Computed values

With PET-OMat-S (machine-learned potential), we obtain for Ti2Nb3CrN6 (No. 156) a bulk modulus of 255 GPa.
Calculations on montroydite (mercury oxide) (No. 62) with PBE+D3 yield an average volume per atom of 17.8 Å^3/atom. In experiments on it, the volume is 16.07 Å³/atom (diffraction).